Simulation summary

With rVV10, we obtain for a two-dimensional crystal of W2Mo3S9Se (Cm, monoclinic) (1-layer) a ΔE_f of -0.8 eV per atom. Calculations on InAlSe3 (Cc) with SCAN (remark: doubtful: it includes the strain energy of another functional's geometry) yield a ΔE_f of -0.8 eV per atom. Calculations on CaIrSn3 (I4mm, tetragonal) with r²SCAN+SOC yield a ΔE_f of -0.4 eV per atom. With r2SCAN, we obtain for CuAg3Zn2Sn2S8 (P1, triclinic) a ΔE_f of -0.5 eV per atom. With r²SCAN+rVV10, we obtain for MnNiSe4 (C2/m) (remark: doubtful: it includes the strain energy of another functional's geometry) a ΔE_f of -0.5 eV per atom. With PBEsol, we obtain for CaZn2TeO6 (R3, rhombohedral) a ΔE_f of -1.7 eV per atom. With r2SCAN, we obtain for Cd7HgSe7Te (P3m1, trigonal) a ΔE_f of -0.7 eV per atom. Calculations on MnFeCo3Ni2Pd (P-1, triclinic) with MACE-MPA-0 (machine-learned potential) yield a ΔE_f of 0.0 eV per atom. Calculations on Zn4CdS3Se2 (Immm, orthorhombic) with r2SCAN yield a ΔE_f of -0.6 eV per atom. Calculations on IrIn3 (Cmcm) with HSE06 (remark: doubtful: it includes the strain energy of another functional's geometry) yield a ΔE_f of -0.3 eV per atom. With HSE06, we obtain for Ca4PbGeO8 (Cmmm, orthorhombic) a ΔE_f of -2.2 eV per atom. Calculations on KZn4Bi3 (R-3m, rhombohedral) with HSE06 (remark: doubtful: it includes the strain energy of another functional's geometry) yield a ΔE_f of -0.1 eV per atom. Calculations on Sn4Hg2S3Te3 (Pm, monoclinic) with SCAN+rVV10 (remark: doubtful: it includes the strain energy of another functional's geometry) yield a ΔE_f of -0.2 eV per atom. Calculations on Ba2Sr3Nb4O15 (P3m1, trigonal) with N12 (remark: doubtful: it includes the strain energy of another functional's geometry) yield a ΔE_f of -2.9 eV per atom. With BEEF-vdW, we obtain for RhPt2Zn3 (P4/mmm, tetragonal) a ΔE_f of -0.5 eV per atom. With PBEsol, we obtain for ZrPd2Al5 (I4/mmm, tetragonal) a ΔE_f of -0.7 eV per atom. Calculations on IrRhCo10Ni2 (Pm, monoclinic) with PBEsol yield a ΔE_f of 0.1 eV per atom. Calculations on Al3Ga3NP3As2 (Pm, monoclinic) with r2SCAN yield a ΔE_f of -0.5 eV per atom. Experiment gives ScRh3 (Pm-3m) a formation enthalpy of -207 kJ/mol, or -0.536 eV per atom (give or take 0.015, by direct synthesis calorimetry). Calculations on L12 ScRh3 with LDA (remark: doubtful: it includes the strain energy of another functional's geometry) yield a ΔE_f of -0.6 eV per atom. Calculations on W3CoNiAl3 (P-62c, hexagonal) with HSE06 (remark: doubtful: it includes the strain energy of another functional's geometry) yield a ΔE_f of 0.2 eV per atom. With HSE06, we obtain for Sr4Sb2N (I4/mmm) (remark: doubtful: it includes the strain energy of another functional's geometry) a ΔE_f of -0.9 eV per atom. With HSE06, we obtain for Zr2VGe6 (C222, orthorhombic) a ΔE_f of -0.4 eV per atom. Calculations on K2Na2PdPtAs4 (C2/m, monoclinic) with r2SCAN yield a ΔE_f of -0.6 eV per atom. With HSE06, we obtain for PdCu4 (C2/m, monoclinic) (remark: doubtful: it includes the strain energy of another functional's geometry) a ΔE_f of -0.1 eV per atom.